MgZn2S2Se [Imm2] | PET-MAD-S 1.6 (machine-learned potential) (remark: without LO-TO splitting) | top optical phonon: 370 cm-1
MgCd2Te3 [P3m1, #156], -2.4% axial strain in the [11-20] direction | GGA-PBEsol | mean transverse strain: 0.810 %
VHI [P63/mmc] | r²SCAN | density of states within about 0.2 eV of the Fermi level: 0.782 states/eV per atom | spin polarisation near the Fermi level: 100 % | largest spin moment on one atom: 2.619 μB
CdV2P4O14 [P-1] | PBEsol+U | largest spin moment on one atom: 1.869 μB
TaNb2N3 [Amm2, #38], -1% axial strain in the [100] direction | GGA-PBE | lattice constant a: 5.531 Å | lattice constant b: 2.984 Å | lattice constant c: 15.52 Å | density: 10.60 g/cm³ | mean distance to the nearest neighbour: 2.203 Å | shortest distance from N to its first shell of neighbours: 2.196 Å
BeCo2O3 [Imm2, #44], ε_biax = -3% in the (001) plane | AM05 | net moment: 0.0 μB/atom
TaNb5AsP5 [Cm, #8] | GGA-PBEsol | lattice constant a: 11.83 Å | lattice constant b: 3.331 Å | lattice constant c: 10.04 Å | density: 7.667 g/cm³ | mean distance to the nearest neighbour: 2.523 Å | β of the conventional cell: 106.4 °
CsCl-type CsAu [Pm-3m, #221], under an applied pressure of 1 GPa | GGA-PBE | volume: 39 Å³/atom; vs experimental value: CsAu (Pm-3m) at ambient pressure: volume = 38.60 Å³/atom (293 K, diffraction)
YScO3 [P63/mmc], -0.8% uniaxial strain along [1-100] | GGA-PBE | volume: 14 Å³/atom
ordered Sn0.125Si0.875 [Amm2, #38], ε_biax = -1% in the (001) plane | r²SCAN (remark: without LO-TO splitting) | top optical phonon: 502 cm-1
CdS [P6_3mc, #186] | PBE+D3 | hole mass (harmonic mean over directions): 0.314 m_e; vs experimental value: CdS (phase not stated): hole mass = 0.8 m_e (weighted average)
Zn2Sb2O5 [P-3m1, #164], in the Cd2Sb2O5 lattice | LDA | calculated band gap: 0.0 eV